Simulation summary

| formula | theory | calculated energy gap [eV] | measured |
|---|---|---|---|
| lonsdaleite elemental silicon | r²SCAN | 0.6 | band gap = 1.2 eV (4-layer polytype, optical transmission) |